When the cesium potassium titanium fluoride Cs2KTiF6 in Fm-3m, cubic is calculated with DFT (PBEsol), the atomic volume is 18 A^3/atom. In the lab, Cs2KTiF6 (Fm-3m) shows a volume of 18.93 Å³/atom (diffraction). When Ta2SnTe3S3 in Cm is calculated with rev-vdW-DF2, the formation energy per atom is -0.6 eV atom⁻¹. When NaCs2NF6 in Fm-3m, cubic is calculated with HSE06 hybrid DFT (remark: doubtful), the hole eff. mass (directional harmonic avg.) is 6.694 m₀. When Mn2SbN in P-6m2, hexagonal is calculated with r2SCAN meta-GGA (remark: not the ground state), the density of states within about 0.2 eV of the Fermi energy is 0.692 states/eV per atom, the average vF is 3.513 10⁵ m/s, the DOS spin polarization near EF is 0.32 % and the largest on-site spin moment is 3.719 μB. When the chromium hafnium fluoride CrHfF6 in R-3, rhombohedral is calculated with r2SCAN meta-GGA (remark: doubtful: it includes the strain energy of another functional's geometry), the formation energy per atom is -3.5 eV atom⁻¹. We ran r2SCAN meta-GGA on the potassium gold sulfide KAu3S2 in R-3m, rhombohedral and found that its formation energy per atom is -0.2 eV atom⁻¹. We ran SCAN on the cesium lutetium cadmium selenide CsLuCdSe3 in Cmcm, orthorhombic (on the lattice of CsLuCdTe3) and found that its average electron effective mass is 0.24 m₀. We ran PET-OMat-S (machine-learned potential) on TaNi2Al3 intermetallic in P4/mmm, tetragonal and found that its formation energy per atom is -0.5 eV atom⁻¹.